Simulation summary

Compound, Space group, System, Functional, Result, expt.
Ga₄N₂PAs, Pm, +0.8% isotropic strain within the (010) plane, DFT-PBEsol, lattice constant a 5.976 Å; lattice constant b 3.506 Å; lattice constant c 6.195 Å; density 5.281 g/cm³; mean distance to the nearest neighbour 2.079 Å; shortest distance from P to its first shell of neighbours 2.257 Å, -
wurtzite BN, -, pressurized to 4 GPa, DFT-PBE, lattice constant a 2.544 Å; lattice constant c 4.206 Å; density 3.497 g/cm³; mean distance to the nearest neighbour 1.561 Å; shortest distance from N to its first shell of neighbours 1.561 Å; longest distance from N to its first shell of neighbours 1.575 Å, "BN (wurtzite, P63mc) at ambient pressure: a = 2.55 Å (300 K), density = 3.48 g/cm³ (300 K)"
spinel HgCr₂S₄, -, -, DFT-PBEsol, lattice constant a 10.17 Å; density 5.469 g/cm³; mean distance to the nearest neighbour 2.400 Å; shortest distance from S to its first shell of neighbours 2.384 Å; longest distance from S to its first shell of neighbours 2.497 Å, "a = 10.206 Å (spinel), density = 5.32 g/cm³ (spinel)"
cristobalite-like BAsO₄, -, uniaxially strained by +3% along [110], DFT-PBE, lattice constant a 4.660 Å; lattice constant c 6.786 Å; density 3.376 g/cm³; mean distance to the nearest neighbour 1.523 Å; shortest distance from O to its first shell of neighbours 1.482 Å; longest distance from O to its first shell of neighbours 1.483 Å, "unstrained BAsO4 (I-4): density = 3.642 g/cm³; unstrained BAsO4 (tetragonal, I-4): a = 4.459, c = 6.796 Å"
SnPt₂S₂Te₃Se, -, "2D sheet, +1.2% uniaxial strain along the shortest lattice vector", DFT-r2SCAN, lattice constant a 6.676 Å; lattice constant b 6.611 Å; mean distance to the nearest neighbour 2.533 Å; height between the outermost atoms 3.202 Å; shortest distance from S to its first shell of neighbours 2.406 Å; longest distance from S to its first shell of neighbours 2.588 Å, -
Y₂Sc₅N₇, R-3m, -0.75% isotropic strain within the (0001) plane, DFT-r2SCAN, lattice constant a 3.246 Å; lattice constant c 56.25 Å; density 4.860 g/cm³; mean distance to the nearest neighbour 2.290 Å; shortest distance from N to its first shell of neighbours 2.275 Å; longest distance from N to its first shell of neighbours 2.372 Å, -
SnSe2, Ibam, +1% uniaxial strain along [100], r2SCAN+D3(BJ), lattice constant a 6.434 Å; lattice constant b 9.230 Å; lattice constant c 6.656 Å; density 4.649 g/cm³; mean distance to the nearest neighbour 2.553 Å; shortest distance from Se to its first shell of neighbours 2.553 Å, "unstrained SnSe2 (trigonal, P-3m1): density = 6.01 g/cm³"
Na₅NiF₈, C2/m, -, PBE+U, lattice constant a 11.30 Å; lattice constant b 6.533 Å; lattice constant c 6.693 Å; β of the conventional cell 124.1 °, -
BaCaTi₂O₆, Pmm2, -, DFT-PBEsol, lattice constant a 3.893 Å; lattice constant b 7.774 Å; lattice constant c 4.037 Å; density 5.016 g/cm³; mean distance to the nearest neighbour 2.032 Å, -
TiMoSi₄, Amm2, -, DFT-PBEsol, lattice constant a 3.567 Å; lattice constant b 3.458 Å; lattice constant c 13.48 Å; density 5.117 g/cm³; mean distance to the nearest neighbour 2.487 Å; shortest distance from Mo to its first shell of neighbours 2.583 Å, -
CdHgPBr, Pmm2, pressurized to 4 GPa, DFT-PBEsol, lattice constant a 4.372 Å; lattice constant b 4.436 Å; lattice constant c 5.468 Å; density 6.638 g/cm³; mean distance to the nearest neighbour 2.486 Å; shortest distance from Cd to its first shell of neighbours 2.444 Å, -
Si₂N₂O, Cmc2₁, -, DFT-PBEsol, lattice constant a 8.931 Å; lattice constant b 5.521 Å; lattice constant c 4.868 Å; density 2.773 g/cm³; mean distance to the nearest neighbour 1.671 Å; shortest distance from O to its first shell of neighbours 1.633 Å, "a = 8.891, b = 5.478, c = 4.83 Å (diffraction, on the paper's own axes), density = 2.84 g/cm³ (sinoite, calculated from X-ray cell)"
LiZrNbCu, Pmm2, -, DFT-PBE, lattice constant a 2.731 Å; lattice constant b 4.322 Å; lattice constant c 11.26 Å; density 6.363 g/cm³; mean distance to the nearest neighbour 2.639 Å, -
NbTi₃O₈, C222, -, DFT-PBEsol, lattice constant a 5.426 Å; lattice constant b 9.556 Å; lattice constant c 5.428 Å; density 4.301 g/cm³; mean distance to the nearest neighbour 1.951 Å, -
GeSiN₂O, P2₁, -, DFT-PBEsol, lattice constant a 5.372 Å; lattice constant b 4.987 Å; lattice constant c 5.389 Å; density 3.728 g/cm³; mean distance to the nearest neighbour 1.699 Å; β of the conventional cell 116.7 °, -
TiHfCN, Pm, +1.6% uniaxial strain along [001], DFT-r2SCAN, lattice constant a 6.313 Å; lattice constant b 4.407 Å; lattice constant c 7.154 Å; density 9.429 g/cm³; mean distance to the nearest neighbour 2.185 Å; shortest distance from Hf to its first shell of neighbours 2.204 Å, -
In₄TeSeS₂, -, 2D sheet, DFT-r2SCAN, lattice constant a 4.040 Å; lattice constant b 6.952 Å; mean distance to the nearest neighbour 2.589 Å; height between the outermost atoms 5.601 Å; shortest distance from Te to its first shell of neighbours 2.810 Å; longest distance from Te to its first shell of neighbours 2.821 Å, -
CoNi₂Cu₂, R3m, +1% isotropic strain within the (0001) plane, DFT-PBE, lattice constant a 2.533 Å; lattice constant c 30.88 Å; density 8.809 g/cm³; mean distance to the nearest neighbour 2.495 Å; shortest distance from Ni to its first shell of neighbours 2.455 Å; longest distance from Ni to its first shell of neighbours 2.533 Å, -
Hg2SSe, P-4m2, -, DFT-PBE, lattice constant a 4.337 Å; lattice constant c 6.142 Å; density 7.362 g/cm³; mean distance to the nearest neighbour 2.637 Å; shortest distance from Hg to its first shell of neighbours 2.616 Å; longest distance from Hg to its first shell of neighbours 2.700 Å, -
PtPdSi₂, Pmn2₁, -1% isotropic strain within the (010) plane, DFT-r2SCAN, lattice constant a 3.528 Å; lattice constant b 5.636 Å; lattice constant c 5.954 Å; density 10.03 g/cm³; mean distance to the nearest neighbour 2.426 Å; shortest distance from Pd to its first shell of neighbours 2.416 Å, -
rhombohedral Sb, R-3m, -, DFT-PBEsol, lattice constant a 4.320 Å; lattice constant c 11.07 Å; density 6.782 g/cm³; mean distance to the nearest neighbour 2.926 Å, "a = 4.308 Å (grey, rhombohedral), density = 6.69 g/cm³ (grey)"
Li₃Fe₃PdO₈, R-3m, +1.6% isotropic strain within the (0001) plane, DFT-r2SCAN, lattice constant a 6.022 Å; lattice constant c 14.34 Å; density 4.677 g/cm³; mean distance to the nearest neighbour 2.055 Å; shortest distance from Li to its first shell of neighbours 2.168 Å; longest distance from Li to its first shell of neighbours 2.171 Å, -
Ga₂Al₄As₃Sb₃, Cm, +0.75% isotropic strain within the (100) plane, DFT-PBEsol, lattice constant a 18.01 Å; lattice constant b 4.218 Å; lattice constant c 8.448 Å; density 4.456 g/cm³; mean distance to the nearest neighbour 2.513 Å; shortest distance from Sb to its first shell of neighbours 2.611 Å, -
ZnO, F-43m, -, DFT-PBE, lattice constant a 4.619 Å; density 5.486 g/cm³; mean distance to the nearest neighbour 2.000 Å; shortest distance from Zn to its first shell of neighbours 2.000 Å; longest distance from Zn to its first shell of neighbours 2.000 Å, a = 4.463 Å (zinc blende); ZnO (P63mc): density = 5.606 g/cm³ (bulk)
InGaAl₂O₆, R3, -, DFT-PBE, lattice constant a 5.083 Å; lattice constant c 13.58 Å; density 5.485 g/cm³; mean distance to the nearest neighbour 1.939 Å, -
Mg₂Cd₄Se₃Te₃, P3m1, uniaxially strained by -1.6% along [11-20], DFT-PBEsol, lattice constant a 4.425 Å; lattice constant c 21.69 Å; density 5.107 g/cm³; mean distance to the nearest neighbour 2.654 Å; shortest distance from Te to its first shell of neighbours 2.741 Å; longest distance from Te to its first shell of neighbours 2.805 Å, -
ScInAl₂N₄, I-4, -1% isotropic strain within the (001) plane, DFT-PBE, lattice constant a 4.679 Å; lattice constant c 9.270 Å; density 4.415 g/cm³; mean distance to the nearest neighbour 1.968 Å; shortest distance from In to its first shell of neighbours 2.178 Å; longest distance from In to its first shell of neighbours 2.178 Å, -
rutile VO₂, -, uniaxially strained by -2.4% along [001], DFT-PBE, lattice constant a 4.621 Å; lattice constant c 2.774 Å; density 4.649 g/cm³; mean distance to the nearest neighbour 1.911 Å; shortest distance from O to its first shell of neighbours 1.911 Å; longest distance from O to its first shell of neighbours 1.954 Å, "unstrained VO2 (C4 (rutile type), P42/mnm): density = 4.65 g/cm³; unstrained VO2 (rutile, P42/mnm): a = 4.551, c = 2.851 Å (346 K)"
BaSrTa2O6, Amm2, +0.8% uniaxial strain along [100], DFT-PBE, lattice constant a 7.846 Å; lattice constant b 3.192 Å; lattice constant c 10.95 Å; density 8.272 g/cm³; mean distance to the nearest neighbour 2.188 Å; shortest distance from O to its first shell of neighbours 2.028 Å, -
SnPt2SSe5, -, sheet, DFT-PBE, lattice constant a 3.755 Å; lattice constant b 19.42 Å; mean distance to the nearest neighbour 2.513 Å; height between the outermost atoms 3.034 Å; shortest distance from S to its first shell of neighbours 2.408 Å; longest distance from S to its first shell of neighbours 2.446 Å, -
CsRbAgInBr6, F-43m, -, DFT-PBEsol, lattice constant a 10.88 Å; density 4.740 g/cm³; mean distance to the nearest neighbour 2.928 Å, -
Zr₆CoAl₂, P-62m, uniaxially strained by +4.5% along [11-20], DFT-PBEsol, lattice constant a 7.864 Å; lattice constant c 3.250 Å; density 6.129 g/cm³; mean distance to the nearest neighbour 2.760 Å; shortest distance from Zr to its first shell of neighbours 2.562 Å; longest distance from Zr to its first shell of neighbours 3.321 Å, "unstrained Zr6CoAl2 (β1-K2UF6 type, P-62m): a = 7.93, c = 3.31 Å (X-ray powder diffraction), density = 6.08 g/cm³ (X-ray density, X-ray powder diffraction)"